DFT-r2SCAN gives interstitial S in Hf2BBi (space group P63/mmc) a binding energy (BE) of one additional S atom of -1.06 eV, a change in cell volume induced by one extra sulfur atom of 25.3 Å³ and a M_tot(host cell + one S atom) − M_tot(host cell) of 0.00 μB. r2SCAN+rVV10 gives YLa4Te7 (space group #12) a mass density of 6.00 g/cm^3, a cohesive energy of the solid of 5.05 eV atom⁻¹ and an electronic DOS g(E_F) of 0.171 per eV per atom. DFT-r2SCAN gives the (102) surface plane of NbSmN2 (space group #62) a work function Φ of 2.2 eV. DFT-r2SCAN gives the (110) surface plane of L21 SnZrCo2 an E_ads(H) from r2SCAN of -1.02 eV, an E_ads(S) from r2SCAN of -3.536 eV and a r2SCAN adsorption energy of H relative to that of S of 2.52 eV. r2SCAN+rVV10 gives CuBaSe2 (space group #14) a B_0 of 45 GPa. DFT-r2SCAN gives GaCd2CuTe4 (space group #121) a computed direct band gap of 0.77 eV. DFT-r2SCAN predicts that Pt5Ni2Si (space group #55) has a rigidity modulus of 75 GPa and an E-modulus of 203 GPa. HSE06+D3 predicts that AgHg2GaSe4 (space group I-42m) has an enthalpy of formation of -0.4 eV atom⁻¹. DFT-HSE06 predicts that NdZnAsO (space group P4/nmm) (remark: 4f levels left out) has a computed band gap E_g of 1.6 eV. In experiments on it, the optical gap is 1.9 eV (roughly, at an unstated temperature, by optical measurement). DFT-r2SCAN gives thiospinel Rh2NiS4 a maximum magnetic moment on an individual atom of 0.54 μB, a μ_0M of 0.00 T, a magnitude of the spin polarization at the Fermi level of 0.00 % and an energy by which FM order is favored over the best competing order of -5 meV per magnetic atom. DFT-HSE06 gives Mg7FeV8O16 (space group P-1) an enthalpy of formation of -2.6 eV atom⁻¹. evGW0 gives Mg2ZnO3 (space group P-3m1) a computed band gap E_g of 6.3 eV. DFT-r2SCAN gives BiInTi6 (space group #200) a mass density of 6.78 g/cm^3, an E_compound − E_competing phases of -1 meV atom⁻¹, a cohesive energy of the solid of 4.29 eV atom⁻¹ and an electronic DOS g(E_F) of 0.69 per eV per atom. DFT-r2SCAN predicts that the (121) surface of CaPd5Ge2 (space group Immm) has a surface formation energy of 1.2 J/m2. r2SCAN+rVV10 predicts that NdH2Cl (space group #166) (remark: 4f moments left out) has a magnetization M of 0.0 μB/atom. DFT-r2SCAN predicts that MgPd8Zn2 (space group C2/m) has an average vacancy-set energy of 1.13 eV.